GGA-PBEsol gives a neutral missing N atom (site 2 of 4) in ordered Zr₀.₅Ti₀.₅N in Cmmm, orthorhombic (32 atoms/cell) a DOS within ~0.4 eV of EF of 0.387 states/eV per atom.
HSE06@PBE gives a (111) slab of vacancy-ordered double perovskite cesium hexachlorotellurate in Fm3̄m, cubic (film thickness 12.1 Å) a calculated energy gap of 3.50 eV. When bulk Cs2TeCl6 (Fm-3m) is measured, the optical gap is 2.51 eV (powder, optical absorption edge).
HSE predicts that a two-dimensional structure of SnBiSbTe₄ in R3m, rhombohedral (1 monolayer) (remark: doubtful) has an electron affinity (EA) of 4.31 eV.
GGA-PBE predicts that neutral Cu on the S site (site 1 of 3) in enargite-type copper thiophosphate (32 atoms/cell) has a mean outward displacement of first-shell atoms from the defect site of 0.181 angstrom and a maximum host-atom displacement Δr_max of 0.319 angstrom.
rigid-ion Morse (force field) gives a (101) slab of rutile germanium oxide in P4₂/mnm, tetragonal (film thickness 4.8 Å) a specific surface energy of 2.00 J/m2.
r2SCAN+SOC gives a (100) slab of ThGeTe in I4/mmm, tetragonal (film thickness 4.2 Å) (remark: doubtful: it includes the strain energy of another functional's geometry) a specific surface energy of 0.82 J/m2.
WC gives a neutral Co vacancy in ScCoTe in P-43m (24-atom cell) (remark: doubtful: the average over energy may be far from the value at the Fermi level itself, and can even change the other way) a DOS within ~0.4 eV of EF of 0.566 states/eV per atom.
HSE06@PBE gives a substitutional P impurity at the As site in zinc-blende gallium(III) arsenide (1/16 substitution) a calculated largest eigenvalue gap in the neighborhood of the Fermi level of 0.938 eV and a calculated E_gap (HOMO-LUMO) of 0.938 eV. In the lab, undoped GaAs (zincblende, F-43m) shows a band gap of 1.4 eV.